First-principles data

Within LDA, Mg2Sc2Cu [I4/mmm] (remark: without LO-TO splitting) is found to have an ω_max(Γ) of 269 cm^-1.

TiMoCo3Al3 [P-4m2] was studied in PET-OMat-S (machine-learned potential) (remark: without LO-TO splitting), where its ω_max(Γ) equals 422 cm^-1.

Ga2AlAs3 [I-4m2] was studied in LDA (remark: without LO-TO splitting), where its ω_max(Γ) equals 382 cm^-1.

GdNiSi [I4_1md] was studied in SevenNet-0 (machine-learned potential) (remark: without LO-TO splitting), where its ω_max(Γ) equals 330 cm^-1.

RuCo6 [C2/m] was studied in MACE-MPA-0 (machine-learned potential) (remark: without LO-TO splitting), where its ω_max(Γ) equals 208 cm^-1.

Within MACE-MPA-0 (machine-learned potential), Ru4CoAl5 [P4/mmm] (remark: without LO-TO splitting) is found to have an ω_max(Γ) of 331 cm^-1.

Within PBEsol, UHg2 [P6/mmm] (remark: without LO-TO splitting) is found to have an ω_max(Γ) of 119 cm^-1.

Within CHGNet 0.3.0+D3(BJ) (machine-learned potential), tetragonal urea (CH4N2O) (remark: without LO-TO splitting) is found to have an ω_max(Γ) of 3438 cm^-1. As measured, CH4N2O (P-421m) has a highest zone-centre phonon of 3453 cm⁻¹ (film, FTIR transmission).

Within SevenNet-l3i5 (machine-learned potential), FeCo4Sn5 [P4/mmm] (remark: without LO-TO splitting) is found to have an ω_max(Γ) of 178 cm^-1.

Within PBEsol, K2CuCoH6 [P-3m1] (remark: without LO-TO splitting) is found to have an ω_max(Γ) of 1716 cm^-1.

FeCo15Ni4 [P4/mmm] was studied in PET-OMat-S (machine-learned potential) (remark: without LO-TO splitting), where its ω_max(Γ) equals 261 cm^-1.

ThSeF2 [Pmmn] was studied in PBEsol (remark: without LO-TO splitting), where its ω_max(Γ) equals 398 cm^-1.

Within MACE-MPA-0 (machine-learned potential), ScAuAg [I4mm] (remark: without LO-TO splitting) is found to have an ω_max(Γ) of 200 cm^-1.

Within CHGNet 0.3.0 (machine-learned potential), NiGeO3 [Cmcm] (remark: without LO-TO splitting) is found to have an ω_max(Γ) of 642 cm^-1.

Within PET-OMat-S (machine-learned potential), Pt2CoPdNi4Si4 [Amm2] (remark: without LO-TO splitting) is found to have an ω_max(Γ) of 461 cm^-1.

HfNb3O6 [R-3] was studied in PET-OMat-S (machine-learned potential) (remark: without LO-TO splitting), where its ω_max(Γ) equals 775 cm^-1.

Within r2SCAN+D3(BJ), C4Cl3CoO4Ge [R3] (at 1 GPa) (remark: without LO-TO splitting) is found to have an ω_max(Γ) of 2176 cm^-1.

C4H7I2NTe2 [Cc] was studied in r²SCAN (remark: without LO-TO splitting), where its ω_max(Γ) equals 3169 cm^-1.

Within PET-OMat-S (machine-learned potential), BaPtPb3 [I4mm] (remark: without LO-TO splitting) is found to have an ω_max(Γ) of 126 cm^-1.

Within PBEsol, Hf2NbGe2 [P4/mbm] (remark: without LO-TO splitting) is found to have an ω_max(Γ) of 277 cm^-1.

Within PET-OMAD-S (machine-learned potential), Pb3S2Se [C2/c] (remark: without LO-TO splitting) is found to have an ω_max(Γ) of 199 cm^-1.

Within MACE-MPA-0 (machine-learned potential), TiCrPd4 [C2/m] (remark: not the ground state; without LO-TO splitting) is found to have an ω_max(Γ) of 205 cm^-1.

Zr3MoCo2Cu2 [P4mm] was studied in SevenNet-l3i5 (machine-learned potential) (remark: doubtful: it relaxed to a cell whose proportions differ from the given one's by over 8%; without LO-TO splitting), where its ω_max(Γ) equals 248 cm^-1.

Within PBEsol, AlB2P2Sb [P3m1] (remark: without LO-TO splitting) is found to have an ω_max(Γ) of 706 cm^-1.

Within PBEsol, RbCdCl2Br [P4/mmm] (remark: without LO-TO splitting) is found to have an ω_max(Γ) of 243 cm^-1.

Within PBEsol, SrCd3Au4 [P3m1] (remark: without LO-TO splitting) is found to have an ω_max(Γ) of 153 cm^-1.

Within SevenNet-0 (machine-learned potential), CrCoF6 [R-3] (remark: without LO-TO splitting) is found to have an ω_max(Γ) of 362 cm^-1.

Within MACE-MPA-0 (machine-learned potential), Ge7S5SeTe [R3m] (remark: without LO-TO splitting) is found to have an ω_max(Γ) of 262 cm^-1.

MgZn3SeTe3 [P3m1] was studied in PET-MAD-S 1.6 (machine-learned potential) (remark: without LO-TO splitting), where its ω_max(Γ) equals 301 cm^-1.

Within PET-MAD-S 1.6 (machine-learned potential), KSn2As2 [R-3m] (remark: without LO-TO splitting) is found to have an ω_max(Γ) of 203 cm^-1.

Within PET-OMAD-S (machine-learned potential), Cu3In2Sb [P4/mmm] (remark: doubtful: it relaxed to a cell whose proportions differ from the given one's by over 8%; without LO-TO splitting) is found to have an ω_max(Γ) of 135 cm^-1.

L12 VPd3 was studied in MACE-MPA-0 (machine-learned potential) (remark: without LO-TO splitting), where its ω_max(Γ) equals 213 cm^-1.